DFT results

compound & symmetry & theory & average volume per atom [Å³/atom] & experiment \\
\hline
sodium metagallate & I-42d, tetragonal & r2SCAN+rVV10 & 12.6 & NaGaO2 (Pna21): volume = 13.12 Å³/atom (diffraction) \\
Ba2MnTiO6 & R-3m & r2SCAN+U & 13.0 & - \\
Tl2TiBr6 & P21/c, monoclinic & r2SCAN+rVV10 & 29.9 & - \\
Ca5Fe3O10 & P4/mmm, tetragonal & DFT-r2SCAN & 12.1 & - \\
Ag3AuTe2 & P-1, triclinic & r2SCAN+rVV10 & 23.5 & Ag3AuTe2 (I4132): volume = 23.37 Å³/atom (diffraction) \\
BaSrNb2O6 & Fm-3m & DFT-r2SCAN & 13.5 & - \\
TmYb2NbO6 & P21/c, monoclinic & DFT-PBE & 13.1 & - \\
KSrIr4Ge4 & P4/mmm, tetragonal & DFT-r2SCAN & 19.8 & - \\